First-principles data

Calculations on CaYSe2 (P4/mmm) with SevenNet-l3i5 (machine-learned potential) yield a shear modulus (Hill average) of 26.04 GPa, a Young's modulus (Hill average) of 68.00 GPa, an energy relative to the R-3m structure of 15.38 meV/atom, a Poisson's ratio (Hill average) of 0.306, a longitudinal speed of sound in a polycrystal of 4.415 km/s and a transverse speed of sound in a polycrystal of 2.334 km/s. With PET-MAD-S 1.6 (machine-learned potential), we obtain for IrInS₄ (P2/m) a shear modulus (Hill average) of 41.62 GPa, a Young's modulus (Hill average) of 101.2 GPa, a Poisson's ratio (Hill average) of 0.216, a longitudinal speed of sound in a polycrystal of 4.330 km/s, a transverse speed of sound in a polycrystal of 2.605 km/s and an elastic Debye temperature of 317.9 K. With r2SCAN meta-GGA, we obtain for SnO₂ (stannic oxide) (C2/m) a shear modulus (Hill average) of 57.17 GPa, a Young's modulus (Hill average) of 150.9 GPa, a Poisson's ratio (Hill average) of 0.320, a longitudinal speed of sound in a polycrystal of 5.747 km/s and a transverse speed of sound in a polycrystal of 2.958 km/s. As measured, SnO2 (P42/mnm) has a shear modulus of 98 GPa (polycrystal, ultrasonic), a Young's modulus of 262 GPa (single crystal, Voigt-Reuss-Hill average of ultrasonic elastic constants) and a Poisson's ratio of 0.29 (single crystal, Voigt-Reuss-Hill average of ultrasonic elastic constants). As measured, SnO2 (rutile, P42/mnm) has a longitudinal speed of sound of 7.02 km/s and a transverse speed of sound of 3.84 km/s. Calculations on WNbPt2 (Cmmm) (on the lattice of WMoPt2) with SevenNet-l3i5 (machine-learned potential) yield a shear modulus (Hill average) of 78.43 GPa, a Young's modulus (Hill average) of 217.0 GPa, a Poisson's ratio (Hill average) of 0.383, a longitudinal speed of sound in a polycrystal of 4.817 km/s, a transverse speed of sound in a polycrystal of 2.095 km/s and an elastic Debye temperature of 282.6 K. Calculations on Ni5Mn2Sb (I4/mmm) with MACE-MPA-0 (machine-learned potential) yield a shear modulus (Hill average) of 61.41 GPa, a Young's modulus (Hill average) of 160.1 GPa, a Poisson's ratio (Hill average) of 0.304, a longitudinal speed of sound in a polycrystal of 4.992 km/s, a transverse speed of sound in a polycrystal of 2.650 km/s and an elastic Debye temperature of 380.3 K. Calculations on Nb₂Re₂S₇Te (Pm) with rVV10 yield a shear modulus (Hill average) of 31.83 GPa, a Young's modulus (Hill average) of 79.47 GPa and a Poisson's ratio (Hill average) of 0.248. Calculations on In₃Ga₂AsSb₄ (R3m) with PET-OMAD-S (machine-learned potential) yield a shear modulus (Hill average) of 22.29 GPa, a Young's modulus (Hill average) of 57.36 GPa, an elastic constant C11 of 77.94 GPa, an elastic constant C12 of 28.27 GPa, an elastic constant C13 of 25.96 GPa and an elastic constant C33 of 87.87 GPa. Calculations on BaZrO3 (R-3) with PET-OMat-S (machine-learned potential) yield a shear modulus (Hill average) of 36.15 GPa, a Young's modulus (Hill average) of 96.35 GPa, an elastic constant C11 of 187.0 GPa, an elastic constant C12 of 97.20 GPa, an elastic constant C13 of 54.50 GPa and an elastic constant C33 of 118.3 GPa. Measurements on BaZrO3 (Pm-3m) find a shear modulus of 97.2 GPa (polycrystal, 96% dense, 298 K) and a Young's modulus of 243 GPa. With SevenNet-l3i5 (machine-learned potential), we obtain for InAu₂Sb (P4/mmm) a shear modulus (Hill average) of 10.16 GPa, a Young's modulus (Hill average) of 29.15 GPa, an elastic constant C11 of 87.88 GPa, an elastic constant C12 of 77.92 GPa, an elastic constant C13 of 57.54 GPa and an elastic constant C33 of 101.9 GPa. With PET-MAD-S 1.6 (machine-learned potential), we obtain for YLuSb (P4/nmm) (on the lattice of YScSb) a shear modulus (Hill average) of 36.62 GPa, a Young's modulus (Hill average) of 94.53 GPa, an elastic constant C11 of 100.7 GPa, an elastic constant C12 of 74.85 GPa, an elastic constant C13 of 39.25 GPa and an elastic constant C33 of 173.5 GPa. With MACE-MPA-0 (machine-learned potential), we obtain for CsLaO2 (R-3m) a shear modulus (Hill average) of 30.76 GPa, a Young's modulus (Hill average) of 78.57 GPa, an elastic constant C11 of 136.6 GPa, an elastic constant C12 of 48.43 GPa, an elastic constant C13 of 22.06 GPa and an elastic constant C33 of 89.59 GPa. Calculations on MgSb₂O₆ (magnesium antimonate) (P-31m) with SevenNet-l3i5 (machine-learned potential) yield a shear modulus (Hill average) of 57.84 GPa, a Young's modulus (Hill average) of 147.9 GPa, an elastic constant C11 of 262.3 GPa, an elastic constant C12 of 116.8 GPa, an elastic constant C13 of 53.15 GPa and an elastic constant C33 of 127.1 GPa. With rev-vdW-DF2, we obtain for Zr₂TiS₆ (P-31m) a shear modulus (Hill average) of 27.11 GPa, a Young's modulus (Hill average) of 65.97 GPa, an elastic constant C11 of 137.9 GPa, an elastic constant C12 of 28.67 GPa and an elastic constant C13 of 8.89 GPa. With PET-OMat-S (machine-learned potential), we obtain for Na₂TlBr₃ (Immm) a shear modulus (Hill average) of 8.10 GPa, a Young's modulus (Hill average) of 21.03 GPa, a Poisson's ratio (Hill average) of 0.298, a longitudinal speed of sound in a polycrystal of 2.568 km/s, a transverse speed of sound in a polycrystal of 1.376 km/s and an elastic Debye temperature of 144.6 K. Calculations on RbVS₂ (R-3m) with PET-OMat-S (machine-learned potential) yield a shear modulus (Hill average) of 18.44 GPa, a Young's modulus (Hill average) of 49.50 GPa, an elastic constant C11 of 74.13 GPa, an elastic constant C12 of 47.81 GPa, an elastic constant C13 of 31.42 GPa and an elastic constant C33 of 102.1 GPa. With PET-OMat-S (machine-learned potential), we obtain for TiCo2NiAl2 (Amm2) a shear modulus (Hill average) of 64.25 GPa, a Young's modulus (Hill average) of 169.8 GPa, a Poisson's ratio (Hill average) of 0.321, a longitudinal speed of sound in a polycrystal of 6.248 km/s, a transverse speed of sound in a polycrystal of 3.208 km/s and an elastic Debye temperature of 462.9 K. With PET-OMAD-S (machine-learned potential), we obtain for La₂AgSi (Fm-3m) a shear modulus (Hill average) of 11.10 GPa, a Young's modulus (Hill average) of 31.47 GPa, an elastic constant C11 of 69.47 GPa, an elastic constant C12 of 60.14 GPa, an elastic constant C44 of 19.59 GPa and a Poisson's ratio (Hill average) of 0.417. Calculations on Rb2NaNF6 (Fm-3m) with SevenNet-0 (machine-learned potential) yield a shear modulus (Hill average) of 23.26 GPa, a Young's modulus (Hill average) of 59.30 GPa, an elastic constant C11 of 76.86 GPa, an elastic constant C12 of 27.46 GPa, an elastic constant C44 of 22.34 GPa and a Poisson's ratio (Hill average) of 0.275. Calculations on Nb₈Ru₃Cu₅ (P4mm) with MACE-MPA-0 (machine-learned potential) yield a shear modulus (Hill average) of 29.38 GPa, a Young's modulus (Hill average) of 82.97 GPa, an elastic constant C11 of 253.1 GPa, an elastic constant C12 of 108.5 GPa, an elastic constant C13 of 133.3 GPa and an elastic constant C33 of 174.8 GPa. With MACE-MPA-0 (machine-learned potential), we obtain for Mg₂WMo (P4mm) a shear modulus (Hill average) of 42.87 GPa, a Young's modulus (Hill average) of 112.3 GPa, an elastic constant C11 of 201.6 GPa, an elastic constant C12 of 85.21 GPa, an elastic constant C13 of 60.65 GPa and an elastic constant C33 of 114.9 GPa. Calculations on wurtzite mercuric telluride (lattice fixed to that of CdTe) with PET-OMat-S+D3(BJ) (machine-learned potential) yield a shear modulus (Hill average) of 12.41 GPa, a Young's modulus (Hill average) of 34.02 GPa, an elastic constant C11 of 60.87 GPa, an elastic constant C12 of 38.79 GPa, an elastic constant C13 of 30.10 GPa and an elastic constant C33 of 74.49 GPa. Experiment gives unstrained HgTe (F-43m) a shear modulus of 14.7 GPa and a Young's modulus of 39.4 GPa (290 K, Hill average from single-crystal stiffnesses). Calculations on TaRhCoZn (F-43m) with PET-OMat-S (machine-learned potential) (remark: doubtful: the cell is unstable against strain in DFT) yield a shear modulus (Hill average) of 51.40 GPa, a Young's modulus (Hill average) of 141.9 GPa, an elastic constant C11 of 221.5 GPa, an elastic constant C12 of 184.9 GPa, an elastic constant C44 of 99.40 GPa and a Poisson's ratio (Hill average) of 0.380. Calculations on WRh3 (I4/mmm) with PET-MAD-S 1.6 (machine-learned potential) yield a shear modulus (Hill average) of 131.9 GPa, a Young's modulus (Hill average) of 336.8 GPa, an energy relative to the P63/mmc structure of 64.57 meV/atom, a Poisson's ratio (Hill average) of 0.277, a longitudinal speed of sound in a polycrystal of 5.433 km/s and a transverse speed of sound in a polycrystal of 3.018 km/s. With MACE-MPA-0 (machine-learned potential), we obtain for V₅Re₆Si (Cmmm) a shear modulus (Hill average) of 124.0 GPa, a Young's modulus (Hill average) of 330.5 GPa, a Poisson's ratio (Hill average) of 0.333, a longitudinal speed of sound in a polycrystal of 5.952 km/s, a transverse speed of sound in a polycrystal of 2.978 km/s and an elastic Debye temperature of 414.1 K. Calculations on Ag7Al (I4/mmm) with EAM (force field) yield a shear modulus (Hill average) of 29.98 GPa, a Young's modulus (Hill average) of 81.76 GPa, an elastic constant C11 of 121.4 GPa, an elastic constant C12 of 88.07 GPa, an elastic constant C13 of 89.21 GPa and an elastic constant C33 of 122.7 GPa. Calculations on Rh₂Pt₃ (R-3m) with PET-OMat-S (machine-learned potential) yield a shear modulus (Hill average) of 77.07 GPa, a Young's modulus (Hill average) of 208.8 GPa, an elastic constant C11 of 376.4 GPa, an elastic constant C12 of 187.0 GPa, an elastic constant C13 of 165.0 GPa and an elastic constant C33 of 369.4 GPa. Calculations on YSc₂Au₃ (P4/mmm) with PET-OMAD-S (machine-learned potential) yield a shear modulus (Hill average) of 36.97 GPa, a Young's modulus (Hill average) of 98.87 GPa, an elastic constant C11 of 134.0 GPa, an elastic constant C12 of 84.69 GPa, an elastic constant C13 of 81.90 GPa and an elastic constant C33 of 146.2 GPa. With SevenNet-l3i5 (machine-learned potential), we obtain for Ge3Si3C4 (R3m) a shear modulus (Hill average) of 37.94 GPa, a Young's modulus (Hill average) of 102.9 GPa, an elastic constant C11 of 235.8 GPa, an elastic constant C12 of 101.8 GPa, an elastic constant C13 of 60.80 GPa and an elastic constant C33 of 176.2 GPa. With EAM (force field), we obtain for MgFePd₆ (Cmcm) a shear modulus (Hill average) of 41.06 GPa, a Young's modulus (Hill average) of 113.9 GPa, a highest zone-centre vibration of the computed cell of 387.1 cm⁻¹, an energy relative to the I4mm order of 24.48 meV/atom, a Poisson's ratio (Hill average) of 0.387 and a longitudinal speed of sound in a polycrystal of 4.737 km/s. Calculations on Cd₄S₂SeTe (I-42m) with PET-MAD-S 1.6+D3(BJ) (machine-learned potential) yield a shear modulus (Hill average) of 14.50 GPa, a Young's modulus (Hill average) of 39.82 GPa, a highest zone-centre vibration of the computed cell of 276.4 cm⁻¹, an energy relative to the P-4m2 order of -2.008 meV/atom, a Poisson's ratio (Hill average) of 0.373 and a longitudinal speed of sound in a polycrystal of 3.657 km/s. With PET-OMat-S (machine-learned potential), we obtain for Ru₄CoPt₃Al₈ (I4/mmm) a shear modulus (Hill average) of 105.8 GPa, a Young's modulus (Hill average) of 267.9 GPa, an elastic constant C11 of 328.2 GPa, an elastic constant C12 of 117.4 GPa, an elastic constant C13 of 134.4 GPa and an elastic constant C33 of 287.1 GPa. Calculations on LiCd₂GaS₄ (I-42m) with MACE-MPA-0+D3(BJ) (machine-learned potential) yield a shear modulus (Hill average) of 18.49 GPa, a Young's modulus (Hill average) of 49.49 GPa, an elastic constant C11 of 66.05 GPa, an elastic constant C12 of 41.30 GPa, an elastic constant C13 of 45.16 GPa and an elastic constant C33 of 63.47 GPa.